DFT results

magnesium germanium nitride (MgGeN2) (P3m1, no. 156)
functional: MACE-MPA-0 (machine-learned potential)
remark: without LO-TO splitting
highest phonon wavenumber at q = 0 (without LO–TO splitting): 786 1/cm

HfSeTe, 2D sheet, under an in-plane biaxial strain of +1.5%
functional: RPBE
theoretical Eg: 0.30 eV

cinnabar mercuric telluride
functional: LDA+U+SOC
atomic volume: 28.4 Å³ per atom
experiment: HgTe (F-43m): volume = 33.70 Å³/atom (diffraction)

CaRuO2S (P4/mmm, no. 123), cell parameters taken from SrRuO2S
functional: GGA-PBEsol
remark: doubtful
highest spin moment of any atom: 0.337 μB

2H-SiC (P63mc), started as wurtzite
functional: PBEsol+D3(BJ)
energy difference ΔE with respect to the zincblende phase: 2.22 meV per atom

Mg2GaAl3O8 (Cm, no. 8), +1.5% [010] uniaxial strain
functional: PBE0@PBE
theoretical minimum vertical band gap: 5.806 eV

WMoN2 (P-3m1, no. 164), under biaxial strain of +3.6% in the (0001) plane
functional: GGA-PBEsol
atomic volume: 10.3 Å³ per atom

HfGeSi (Fdd2, no. 43)
functional: PET-MAD-S 1.6 (machine-learned potential)
VRH shear modulus G: 82.82 GPa
polycrystalline Young's modulus (Hill): 201.1 GPa
νH: 0.214
longitudinal wave speed cL in a polycrystal: 4.984 km s⁻¹
polycrystalline shear wave velocity: 3.005 km s⁻¹
Debye temperature ΘD from the average sound velocity: 385.8 K

MnFe3 (Pm-3m, no. 221), under biaxial strain of +1% in the (001) plane
functional: MACE-MPA-0 (machine-learned potential)
lowest optical phonon frequency at Γ (imaginary shown as negative): 131.0 1/cm

titania (TiO2) (P42/nmc, no. 137), cell parameters taken from HfO2
functional: GW (G0W0 from PBE)
theoretical Eg: 2.90 eV
experiment: TiO2 (TiO2(B)): band gap = 3.0 eV (n-type)

Al2NP (R3m, no. 160), under biaxial strain of -1.5% in the (0001) plane
functional: LDA
atomic volume: 14.4 Å³ per atom

LiTlF4 (R-3m, no. 166)
functional: GGA-PBE
remark: without LO-TO splitting
highest phonon wavenumber at q = 0 (without LO–TO splitting): 459 1/cm

K3AgCr2O8 (P-3m1, no. 164), cell parameters taken from K3NaCr2O8
functional: GGA-PBE
lowest optical phonon frequency at Γ (imaginary shown as negative): 14.79 1/cm
average ε∞: 3.577
static refractive index n(0) averaged over directions: 1.891
Δn (ne − no): -0.080

SiGe2C (P-4m2, no. 115), +1% [100] uniaxial strain
functional: GFN1-xTB (tight binding)
theoretical Eg: 0.00 eV

Mo2PSe2 (R-3m)
functional: PBE+D3(BJ)
heat of formation: -0.29 eV atom⁻¹

CsInSeTe (Pmm2, no. 25)
functional: PET-MAD-S 1.6 (machine-learned potential)
remark: without LO-TO splitting
highest phonon wavenumber at q = 0 (without LO–TO splitting): 203 1/cm

sodium disilicate (Na2Si2O5) (Ccc2, no. 37), under biaxial strain of +0.5% in the (001) plane
functional: GGA-PBE
strain energy: 0.207 meV per atom
average in-plane stress (σxx + σyy)/2 (tensile > 0): 0.701 GPa

PbSiGe2 (P-4m2, no. 115)
functional: MACE-MPA-0 (machine-learned potential)
lowest optical phonon frequency at Γ (imaginary shown as negative): 22.76 1/cm

GeSiO4 (P21/c, no. 14), +0.75% [001] uniaxial strain
functional: r²SCAN
atomic volume: 8.6 Å³ per atom

Co2NiSn (F-43m)
functional: LDA
theoretical Eg: 0.00 eV

Ba2PbSnO6 (Fm-3m, no. 225)
functional: RPBE
atomic volume: 16.4 Å³ per atom

copper(II) oxide (CuO) (P42/mmc, no. 131), -1.5% [001] uniaxial strain
functional: PET-OMAD-S (machine-learned potential)
atomic volume: 10.7 Å³ per atom
experiment: unstrained CuO (C2/c): volume = 10.13 Å³/atom (diffraction)

Cs3La3Si2I4 (Cc, no. 9), under biaxial strain of -0.5% in the (001) plane
functional: PET-MAD-S 1.6 (machine-learned potential)
atomic volume: 43.9 Å³ per atom

PtAu (P4/mmm, no. 123)
functional: PW91+SOC
DOS near EF (about ±0.2 eV): 0.729 states/eV per atom